DFT results

* ScGa5Al2O12 (R3): MACE-MPA-0 (machine-learned potential) Voigt–Reuss–Hill shear modulus 91.99 GPa, Hill Young's modulus E_H 239.4 GPa, C11 355.0 GPa, C12 161.4 GPa, C13 117.1 GPa, C33 317.3 GPa
* HgTe (F-43m): Stillinger-Weber (force field) Voigt–Reuss–Hill shear modulus 14.42 GPa, Hill Young's modulus E_H 38.86 GPa, C11 56.65 GPa, C12 35.13 GPa, C44 17.55 GPa, ν_VRH 0.347 [expt.: shear modulus = 14.6 GPa (290 K, Hill average from single-crystal stiffnesses), Young's modulus = 39.4 GPa (290 K, Hill average from single-crystal stiffnesses), C11 = 54.8 GPa (zincblende, 290 K), C12 = 36.76 GPa (single crystal, 290 K, ultrasonic), C44 = 21.1 GPa (single crystal), Poisson's ratio = 0.344 (isotropic average of measured elastic constants)]
* tetragonal strontium disulfide (SrS2) (I4/mcm): SevenNet-0 (machine-learned potential) Voigt–Reuss–Hill shear modulus 14.77 GPa, Hill Young's modulus E_H 39.63 GPa, C11 65.81 GPa, C12 42.20 GPa, C13 24.73 GPa, C33 62.45 GPa
* tetragonal CoNiCu (I4mm): EAM (force field) Voigt–Reuss–Hill shear modulus 70.82 GPa, Hill Young's modulus E_H 184.7 GPa, C11 278.9 GPa, C12 64.75 GPa, C13 129.8 GPa, C33 207.8 GPa
* monoclinic PtPd2NiSi4 (Pm): PET-OMat-S (machine-learned potential) Voigt–Reuss–Hill shear modulus 58.18 GPa, Hill Young's modulus E_H 154.9 GPa
* In2GaNAs2 (P3m1): PET-OMat-S (machine-learned potential) Voigt–Reuss–Hill shear modulus 27.77 GPa, Hill Young's modulus E_H 72.67 GPa, C11 102.2 GPa, C12 40.07 GPa, C13 38.57 GPa, C33 134.7 GPa
* monoclinic Cd3In2SnO8 (Cm): MACE-MPA-0 (machine-learned potential) Voigt–Reuss–Hill shear modulus 30.89 GPa, Hill Young's modulus E_H 85.19 GPa, ν_VRH 0.379, polycrystalline P-wave velocity 4.939 km/s, S-wave velocity of the polycrystalline material 2.181 km/s, Debye characteristic temperature from elastic data 298.1 K
* rhombohedral Al2NP (R3m): PBE+D3 Voigt–Reuss–Hill shear modulus 57.67 GPa, Hill Young's modulus E_H 147.7 GPa, C11 185.0 GPa, C12 69.63 GPa, C13 56.64 GPa, C33 284.2 GPa
* tetragonal CaNdV2O5 (P4/mmm): PET-OMat-S (machine-learned potential) Voigt–Reuss–Hill shear modulus 38.52 GPa, Hill Young's modulus E_H 105.1 GPa, C11 208.1 GPa, C12 168.9 GPa, C13 72.58 GPa, C33 165.0 GPa
* rhombohedral NaInF4 (R-3m): PBEsol Voigt–Reuss–Hill shear modulus 26.34 GPa, Hill Young's modulus E_H 69.39 GPa, C11 114.3 GPa, C12 66.51 GPa, C13 36.46 GPa
* hexagonal HfNbN2 (P-6m2): PET-OMat-S (machine-learned potential) Voigt–Reuss–Hill shear modulus 149.8 GPa, Hill Young's modulus E_H 383.0 GPa, C11 515.7 GPa, C12 180.8 GPa, C13 167.7 GPa, C33 529.8 GPa
* Co5Pd (P-3m1): MACE-MPA-0 (machine-learned potential) Voigt–Reuss–Hill shear modulus 78.86 GPa, Hill Young's modulus E_H 207.5 GPa, C11 313.0 GPa, C12 145.0 GPa, C13 109.3 GPa, C33 336.3 GPa
* Al4AsPSb2 (Fmm2): PET-OMat-S (machine-learned potential) Voigt–Reuss–Hill shear modulus 34.61 GPa, Hill Young's modulus E_H 86.98 GPa, highest zone-center phonon frequency of the computed cell 395.2 cm-1, total energy with respect to the Pm configuration with 46% unlike-atom pairs -0.941 meV/atom, ν_VRH 0.257, Vickers hardness H_V from an empirical formula 5.226 GPa
* rhombohedral ordered Ga0.8Al0.2As0.4Sb0.6 (R3m): PET-OMat-S (machine-learned potential) Voigt–Reuss–Hill shear modulus 30.16 GPa, Hill Young's modulus E_H 75.17 GPa, C11 93.66 GPa, C12 29.59 GPa, C13 23.27 GPa, C33 104.4 GPa
* trigonal Ta2TiMoC2 (P3m1): PET-OMAD-S (machine-learned potential) Voigt–Reuss–Hill shear modulus 87.40 GPa, Hill Young's modulus E_H 231.1 GPa, C11 412.8 GPa, C12 108.1 GPa, C13 131.2 GPa, C33 379.7 GPa
* tetragonal Sm2NbVO8 (I-4): SevenNet-0 (machine-learned potential) Voigt–Reuss–Hill shear modulus 36.43 GPa, Hill Young's modulus E_H 99.54 GPa, C11 192.4 GPa, C12 118.1 GPa, C13 82.11 GPa, C33 175.3 GPa